Simulation summary

| Crystal | Symmetry | Case | Functional | Volume [Å³ per atom] | experimental value |
|---|---|---|---|---|---|
| Y2Sc2InN5 | I4mm | +1% biaxial strain in the (001) plane | MACE-MPA-0 (machine-learned potential) | 13.4 | - |
| tetragonal In₂PN | P-4m2 | - | PBE+D3(BJ) | 20.3 | - |
| orthorhombic Hf₄CN₃ | Cmmm | -0.75% uniaxial strain along [010] | GGA-PBEsol | 11.5 | - |
| LaTiSi2 | Pmn21 | - | GGA-PBE | 19.8 | - |
| TiVC2 | Fd-3m | - | GFN1-xTB (tight binding) | 9.1 | - |
| cubic ordered PbTe₀.₇₅Se₀.₂₅ | Pm-3m | -2% uniaxial strain along [110] | PET-MAD-S 1.6 (machine-learned potential) | 33.7 | - |
| Sr3AlNbO7 | I4mm | - | MACE-MPA-0 (machine-learned potential) | 13.8 | - |
| orthorhombic TiSi₃O₈ | Immm | - | r²SCAN | 8.5 | - |
| Hf3ZrS8 | I-42m | - | GGA-PBEsol | 19.9 | - |
| monoclinic ordered InP₀.₅As₀.₅ | Cm | - | PBE+D3(BJ) | 27.2 | - |
| trigonal WTiSSe₃ | P3m1 | - | PBE+D3(BJ) | 19.7 | - |
| SiNi3 | Pm-3m | - | SevenNet-l3i5 (machine-learned potential) | 10.7 | - |
| LaF3 | Pnma | - | PET-OMAD-S (machine-learned potential) | 15.1 | LaF3 (P-3c1): volume = 13.80 Å³/atom (diffraction) |
| cubic Cu₃AsS₄ | P-43m | - | PET-OMat-S (machine-learned potential) | 23.5 | Cu3AsS4 (Pmn21): volume = 18.27 Å³/atom (diffraction) |
| PbNb2O6 | R3 | - | PET-OMAD-S (machine-learned potential) | 13.6 | PbNb2O6 (R3m): volume = 13.62 Å³/atom (diffraction) |
| rhombohedral CsO₃Cl | R3m | +1.5% biaxial strain in the (11-20) plane | PET-OMat-S (machine-learned potential) | 21.9 | unstrained CsO3Cl (R3m): volume = 19.67 Å³/atom (298 K, diffraction) |
| rhombohedral chromium trichloride | - | -2.25% uniaxial strain along [11-20] | r2SCAN+rVV10 | 21.8 | unstrained CrCl3 (P3212): volume = 22.60 Å³/atom (diffraction) |
| K2SnBr6 | P21/c | -1.5% biaxial strain in the (001) plane | SevenNet-l3i5 (machine-learned potential) | 36.3 | - |
| orthorhombic PdNiZn₂ | Pmmm | - | optB86b-vdW | 13.0 | - |
| rhombohedral Li₂Sn₂C₃ | R3m | - | PBE+D3 | 14.3 | - |
| HgZnSTe | P3m1 | -0.75% biaxial strain in the (0001) plane | PET-OMat-S (machine-learned potential) | 27.9 | - |
| trigonal Ce₂YScO₆ | P3m1 | at 6 GPa | CHGNet 0.3.0 (machine-learned potential) | 13.4 | - |
| In2Ga2As3P | P3m1 | - | GGA-PBE | 26.1 | - |
| CuAl5 | P-3m1 | - | MACE-MPA-0 (machine-learned potential) | 15.6 | - |